DFT results

antiperovskite Ca3SnO (Pm-3m) by DFT-r2SCAN => theoretical lowest direct bandgap 0.151 eV
PbSnCl₄ (R3̄m), -3.6% biaxial strain parallel to (112̄0), zero out-of-plane strain by DFT-PBE => theoretical lowest direct bandgap 3.119 eV
Hf₅SiN₈ (I4̄) by HSE06@PBE => theoretical lowest direct bandgap 2.739 eV
CaMgNH (I4₁md), +1.5% isotropic strain within the (100) plane by DFT-PBEsol => theoretical lowest direct bandgap 1.582 eV
WSeS, free-standing 2D crystal, uniaxial strain εxx = +2.25%, x ∥ shortest lattice vector by LAK => theoretical lowest direct bandgap 1.723 eV
GeSi₅ (Imm2) by revPBE => theoretical lowest direct bandgap 1.112 eV
Ga2Al2SiO8 (Cm) by HSE06@PBE => theoretical lowest direct bandgap 5.350 eV
ordered Sn₀.₂Si₀.₈C (R3m) by DFT-PBE => theoretical lowest direct bandgap 2.456 eV
GaScBN₃ (P3m1) by DFT-PBE => theoretical lowest direct bandgap 2.328 eV
ordered YSc₀.₅In₀.₅N₂ (R3m), -4.5% biaxial strain parallel to (0001), zero out-of-plane strain by DFT (LDA) => theoretical lowest direct bandgap 1.037 eV
Ba₃GeSe₄ (Pm3̄m) by revPBE => theoretical lowest direct bandgap 1.298 eV
wolframite InTaO4 (P2/c) by DFT (LDA) => theoretical lowest direct bandgap 3.735 eV
ordered Ge₀.₅Si₀.₅O₂ (P2₁), pressure: 2 GPa by HSE06@PBE => theoretical lowest direct bandgap 6.531 eV
GeF₂ (Pnma), +1.5% axial strain in the [010] direction by HSE06@PBE => theoretical lowest direct bandgap 5.609 eV
rocksalt NaF, pressure: 2 GPa by GW (G₀W₀@PBE) => theoretical lowest direct bandgap 11.15 eV; vs measured: NaF (Fm-3m) at ambient pressure: band gap = 11.5 eV (approximate)
hexagonal BN, +3% biaxial strain parallel to (0001), zero out-of-plane strain by GFN1-xTB (tight binding) => theoretical lowest direct bandgap 3.118 eV; vs measured: BN (hexagonal (h-BN), P63/mmc): smallest direct gap = 6.4 eV (film, 300 K, photocurrent spectroscopy)
Ba2ZrTiO6 (P4/mmm) by PBEsol+U => theoretical lowest direct bandgap 2.488 eV
Mg₃Zn₄O₇ (Cm), ordered Cm structure with 52% unlike-atom pairs by PBE0@PBE => theoretical lowest direct bandgap 4.192 eV
WSeTe, free-standing 2D crystal, -1% in-plane uniaxial strain perpendicular to the shortest lattice vector by GLLB-SC => theoretical lowest direct bandgap 2.053 eV
InAlP2 (P-4m2), +2% biaxial strain in the (001) plane, other dimensions held by WC => theoretical lowest direct bandgap 1.266 eV; vs measured: Al0.5In0.5P (alloy, F-43m): smallest direct gap = 2.69 eV (film, 5 K)
ordered InP₀.₄As₀.₆ (R3m) by HSEsol => theoretical lowest direct bandgap 0.630 eV; vs measured: InP0.4As0.6 (alloy, F-43m): band gap = 0.79 eV (film, 77 K, photoluminescence)
GeC (R3̄m), pressure: 3 GPa by GLLB-SC => theoretical lowest direct bandgap 1.714 eV
Ge2BiTaO6 (Amm2) by AM05 => theoretical lowest direct bandgap 2.784 eV
BaCdAsF (P4/nmm), +2% uniaxial strain along [001] by PBE0@PBE => theoretical lowest direct bandgap 2.450 eV